MACE-MPA-0 (machine-learned potential) gives intermetallic PtCoNi14 in Amm2, #38 a shear modulus (Hill average) of 93.18 GPa, a Young's modulus (Hill average) of 244.2 GPa, a Poisson's ratio (Hill average) of 0.310, a longitudinal speed of sound in a polycrystal of 5.847 km/s, a transverse speed of sound in a polycrystal of 3.068 km/s and an elastic Debye temperature of 455.5 K.
WC predicts that intermetallic IrAl2 in Fm-3m, #225 (under uniaxial strain of +2% in the [111] direction, other dimensions fixed) has a density of states within about 0.2 eV of the Fermi level of 0.424 states/eV per atom and a mean Fermi velocity of 8.378 10⁵ m/s.
PET-OMat-S (machine-learned potential) predicts that ordered Hg0.25Mg0.75S0.75Te0.25 in R3m, #160 has a shear modulus (Hill average) of 14.44 GPa, a Young's modulus (Hill average) of 39.24 GPa, an elastic constant C11 of 67.20 GPa, an elastic constant C12 of 33.83 GPa, an elastic constant C13 of 34.01 GPa and an elastic constant C33 of 78.66 GPa.
DFT-r2SCAN gives Ni3AgSn2Sb (nickel silver tin antimonide) in Cm, #8 (+3% (100) biaxial strain) a computed band gap of 0.00 eV.
DFT-r2SCAN predicts that intermetallic Mn3Fe2Co2 in Fmmm, #69 has a volume of 12.8 Å³ per atom.
DFT-PBEsol predicts that intermetallic Co3Pt2PdNi2 in Pmmm, #47 has a reflectance at 589 nm of 71.50 %, a refractive index at 589 nm of 2.585, a refractive index at 193 nm of 1.209 and an extinction coefficient at 193 nm of 1.704.
rSCAN gives AcCuTeO6 in P312, #149 (remark: doubtful) a hole mass (harmonic mean over directions) of 5.075 m_e.
DFT-PBEsol gives SrZn3Ga in I4mm (-0.75% biaxial strain in the (110) plane) a density of states within about 0.2 eV of the Fermi level of 0.447 states/eV per atom, an energy relative to the unstrained cell of 0.832 meV/atom and a mean in-plane stress, positive in tension of -0.730 GPa.
MS-B86bl predicts that ordered GaAs0.75Sb0.25 in R3m, #160 (remark: doubtful: it includes the strain energy of another functional's geometry) has an energy of formation of -0.27 eV per atom.
DFT (LDA) gives ordered BaNi2In1.5Ga0.5 in P-4m2, #115 a computed band gap of 0.00 eV.
PET-OMAD-S (machine-learned potential) gives intermetallic Mg3Y4Sn in R-3m, #166 a shear modulus (Hill average) of 22.24 GPa, a Young's modulus (Hill average) of 57.52 GPa, an elastic constant C11 of 92.33 GPa, an elastic constant C12 of 29.79 GPa, an elastic constant C13 of 16.07 GPa and an elastic constant C33 of 107.9 GPa.
LAK predicts that Al6N2P3As in P3m1 (+2% biaxial strain in the (0001) plane, other dimensions held) (remark: doubtful: the gap is so narrow that the bands may be crossed or inverted) has a computed smallest direct gap of 0.144 eV.
PBEsol+DMFT predicts that Au3Ni5 in I-4m2 has a largest lasting moment of a d shell in the paramagnet of 0.413 μB, a largest instantaneous moment of a d shell of 1.026 μB and a mass enhancement of the quasiparticles of 2.721.
DFT-PBEsol gives zincblende aluminum arsenide (-2% (001) biaxial strain) (remark: without LO-TO splitting) a top optical phonon of 365 cm⁻¹. Measurements on unstrained AlAs (zinc blende, F-43m) find a highest zone-centre phonon of 363 cm⁻¹ (Raman).
MS2 gives Mg2Be2ZnTe5 (magnesium beryllium zinc telluride) in R3m, #160 (under an applied pressure of 2 GPa) a density of states within about 0.2 eV of the Fermi level of 0.238 states/eV per atom.
PET-OMat-S (machine-learned potential) predicts that intermetallic Mg2ScPd3 in P4/mmm, #123 has a bulk modulus of 95 GPa.
SOGGA predicts that intermetallic Al8Pb in I4/mmm, #139 has a density of states within about 0.2 eV of the Fermi level of 0.413 states/eV per atom.
PET-OMat-S (machine-learned potential) predicts that intermetallic EuCa6 in R-3, #148 (+2.4% (0001) biaxial strain) has a volume of 43.7 Å³ per atom.
DFT-PBEsol predicts that FeRh3 in P63/mmc (remark: not the ground state) has a net moment of 0.80 μB per atom.
DFT-HSE06 gives PbGe3C2 in P3m1, #156 a computed band gap of 0.00 eV.
MVS gives V5Se4 (vanadium selenide) in I4/m, #87 (+2.25% (001) biaxial strain, out-of-plane dimension fixed) (remark: doubtful: the average over energy may be far from the value at the Fermi level itself, and can even change the other way) a density of states within about 0.2 eV of the Fermi level of 0.760 states/eV per atom.
DFT-HSE06 predicts that Cd2V3O8 (cadmium vanadium oxide) in C2/m, #12 has a computed band gap of 2.44 eV.
DFT-r2SCAN gives intermetallic Nb4Au in Fmmm, #69 (-2.4% [001] uniaxial strain) a volume of 17.7 Å³ per atom.
rVV10 gives intermetallic Sr4PdCuZn2 in P-6m2, #187 a volume of 33.1 Å³ per atom.
DFT-PBEsol predicts that HgPbSSe in P2/m (at 4.5 GPa) has a volume of 22.8 Å³ per atom.
DFT-r2SCAN gives Sc5HfN5 in C2/m (at 6 GPa) a lattice constant a of 10.02 Å, a lattice constant b of 4.458 Å, a lattice constant c of 6.317 Å, a density of 5.879 g/cm³, a mean distance to the nearest neighbour of 2.193 Å and a shortest distance from Hf to its first shell of neighbours of 2.222 Å.
SOGGA11 predicts that intermetallic Fe2CrMn in Fm-3m, #225 has a bulk modulus of 173 GPa.
BEEF-vdW gives Rh7Ag in Fm-3m an energy of formation of 0.14 eV per atom.
optPBE-vdW gives cobalt metaphosphate (CoP2O6) in P-31m, #162 (remark: not the ground state) a mean electron mass of 3.80 electron masses.
DFT-PBEsol gives intermetallic LiMgPdSn in P4222, #93 an energy of formation of -0.54 eV per atom.
WC gives B6NP5 in Pmm2, #25 (+3% (001) biaxial strain) a computed smallest direct gap of 0.725 eV.
DFT-r2SCAN predicts that Pt2B (platinum boride) in Pnnm, #58 (under an applied pressure of 4 GPa) (remark: doubtful) has a lattice constant a of 4.235 Å.